Benchmark for Cu3Mn4ThO12 (Im-3)

Net moment. Experiment gives 0.45 μB (saturation moment per atom), 0.47 μB (saturation moment per atom, perovskite-like, powder, neutron diffraction) and 0.645 μB (saturation moment per atom, distorted perovskite, NaMn7O12 type, 4.2 K, magnetisation isotherms). Calculations give 0.55 μB/atom with r²SCAN, 0.55 μB/atom with r²SCAN+U and 0.553 μB/atom with PBE+U.

Volume. Experiment gives 9.96 Å³/atom (diffraction). Calculations give 10.4 Å³/atom with PBE+U, 9.98 Å³/atom with r²SCAN+U and 9.87 Å³/atom with r²SCAN.

Curie temperature. In the lab it is 430 K and 450 K (CaCu3Mn4O12 type, approximate). Calculations give 530 K with r²SCAN.